Within r²SCAN, LiLuPdGe in F-43m is found to have a lattice constant a of 6.399 angstrom.
Within rev-vdW-DF2, a 2D sheet of ScSb3Se4Te2 in No. 8 (N = 2 layers) (remark: doubtful) is found to have a conduction band minimum below the vacuum level of 5.77 eV.
The (110) facet of PdAg2GaF6 in No. 2 (6.5 Å thin film) was studied in DFT-LDA, where its mean density of states in a window of roughly ±0.2 eV centred on EF equals 0.498 states/eV per atom.
Within GGA-PBEsol, CaIn2Te4 in No. 97 is found to have a formation energy from the elements of -0.61 eV/atom.
Within PET-OMAD-S (machine-learned potential), Hf2Mo3Si4 in No. 14 (remark: without LO-TO splitting) is found to have a highest-frequency Γ mode without LO–TO splitting of 433 cm⁻¹.
The (10-10) facet of K2Pb2Ge2O7 in No. 147 (10.0 Å thin film) was studied in r2SCAN+rVV10, where its conduction band minimum below the vacuum level equals 2.23 eV.
Experiment gives UOs2 (Fd-3m) a volume of 17.68 Å³/atom (diffraction). Within PET-MAD-S 1.6 (machine-learned potential), UOs2 in No. 194 is found to have a cell volume per atom of 17.2 Å^3/atom.
Within PET-OMat-S (machine-learned potential), CaLi4AsP in No. 10 is found to have a polycrystalline transverse sound velocity of 3.852 km/s and a Debye characteristic temperature from elastic data of 487.8 K.
Within GGA-PBEsol, a neutral aluminum-on-gallium antisite defect (next to 4 N) in Ga2Al4N5As in No. 8 (cell size N_atoms = 24) is found to have a mean density of states in a window of roughly ±0.4 eV centred on EF of 0.049 states/eV per atom.
The (110) facet of NbVRu2 in No. 123 (6.2 Å thin film) was studied in HSE, where its mean density of states in a window of roughly ±0.2 eV centred on EF equals 0.579 states/eV per atom.
Within HSE06+D3(BJ), NbTi2SnS8 in C2 (remark: doubtful: it includes the strain energy of another functional's geometry) is found to have a formation energy from the elements of -1.16 eV/atom.
Within r²SCAN, the (001) facet of NbPtAu in No. 63 (11.6 Å thin film) is found to have a surface energy γ of 1.96 J/m2.